DFT results

Q: What does r²SCAN give for Pb3Sn3SeS5 [Cm, monoclinic] (remark: without LO-TO splitting)?
A: The top zone-centre optical mode is 237 1/cm.

Q: What does GGA-PBEsol give for Al3P2As [Imm2, orthorhombic] ((001)-plane biaxial strain: -1.6%) (remark: without LO-TO splitting)?
A: The top zone-centre optical mode is 441 1/cm.

Task: estimate the r²SCAN+D3(BJ) result for Mg2AsSbO6 [R-3, rhombohedral] (remark: without LO-TO splitting).
Answer: top zone-centre optical mode 651 1/cm

Q: What does HSE give for MoB3 [R-3m, rhombohedral] (remark: without LO-TO splitting)?
A: The top zone-centre optical mode is 984 1/cm.

Q: What does r²SCAN+D4 give for RbNaMg2As2 [P4mm, tetragonal] (in the KNaMg2As2 lattice) (remark: without LO-TO splitting)?
A: The top zone-centre optical mode is 311 1/cm.

Task: estimate the PET-MAD-S 1.6 (machine-learned potential) result for Cu2GeTe3 [Imm2] (+2% biaxial strain in the (010) plane) (remark: without LO-TO splitting).
Answer: top zone-centre optical mode 212 1/cm

In the lab, CaSi (Cmcm) shows a highest zone-centre phonon of 355.9 cm⁻¹ (film, micro-Raman at room temperature).
Task: estimate the HSE result for CrB-type CaSi (uniaxially strained by -2% along [100]) (remark: without LO-TO splitting).
Answer: top zone-centre optical mode 387 1/cm

Task: estimate the PET-OMat-S (machine-learned potential) result for Sc2Zr2CoNiZn2 [I4mm, tetragonal] (at 8 gigapascals) (remark: without LO-TO splitting).
Answer: top zone-centre optical mode 276 1/cm

Task: estimate the GGA-PBEsol result for Cu2CrO2 [P-3m1, trigonal] (remark: not the ground state; without LO-TO splitting).
Answer: top zone-centre optical mode 608 1/cm

Task: estimate the r²SCAN result for TiRhNi2 [I4/mmm, tetragonal] (at 4.5 gigapascals) (remark: without LO-TO splitting).
Answer: top zone-centre optical mode 273 1/cm

Task: estimate the r²SCAN result for NbIrSn [F-43m, cubic] (remark: without LO-TO splitting).
Answer: top zone-centre optical mode 195 1/cm

Task: estimate the GGA-PBEsol result for antiperovskite Sc3InN [Pm-3m] (-3% uniaxial strain along [111], other dimensions held) (remark: without LO-TO splitting).
Answer: top zone-centre optical mode 519 1/cm

Task: estimate the SevenNet-l3i5 (machine-learned potential) result for PtRhAl2 [I-4m2, tetragonal] (remark: without LO-TO splitting).
Answer: top zone-centre optical mode 301 1/cm

Q: What does r²SCAN give for Cd2Zn3SeTe4 [R3m] (remark: without LO-TO splitting)?
A: The top zone-centre optical mode is 197 1/cm.

Q: What does r²SCAN+D3(BJ) give for Hf2TaReS4Se4 [C2/m, monoclinic] (remark: without LO-TO splitting)?
A: The top zone-centre optical mode is 341 1/cm.

Experiment gives unstrained SnO2 (rutile (cassiterite), P42/mnm) a highest zone-centre phonon of 773 cm⁻¹ (Raman).
Task: estimate the r²SCAN result for rutile SnO2 [P42/mnm] (-1% biaxial strain in the (110) plane) (remark: without LO-TO splitting).
Answer: top zone-centre optical mode 786 1/cm

Task: estimate the GFN1-xTB (tight binding) result for B4P2AsSb [Pmm2, orthorhombic] (remark: without LO-TO splitting).
Answer: top zone-centre optical mode 743 1/cm

Task: estimate the r²SCAN+D4 result for Ba4SrO5 [I4/m, tetragonal] (shear strain of +1.12% between the [110] and [001] directions) (remark: without LO-TO splitting).
Answer: top zone-centre optical mode 311 1/cm

Q: What does PET-OMAD-S (machine-learned potential) give for Pt2B [Pnnm, orthorhombic] (remark: without LO-TO splitting)?
A: The top zone-centre optical mode is 597 1/cm.

Q: What does PET-OMAD-S (machine-learned potential) give for Ag2HgSbTe4 [I-42m] (remark: without LO-TO splitting)?
A: The top zone-centre optical mode is 154 1/cm.

Q: What does r²SCAN give for Cd4MgS4Se [R3m, rhombohedral] (+2.4% biaxial (11-20) strain at constant perpendicular cell length) (remark: without LO-TO splitting)?
A: The top zone-centre optical mode is 345 1/cm.

Q: What does HISS give for ZnGaAlSeS2Te [P1, triclinic] (remark: without LO-TO splitting)?
A: The top zone-centre optical mode is 445 1/cm.

Q: What does MACE-MPA-0+D3(BJ) (machine-learned potential) give for In4Al4NAs7 [R3m] (at 1 GPa) (remark: without LO-TO splitting)?
A: The top zone-centre optical mode is 684 1/cm.

Q: What does GGA-PBEsol give for Ti5Al [Cmmm, orthorhombic] (remark: without LO-TO splitting)?
A: The top zone-centre optical mode is 303 1/cm.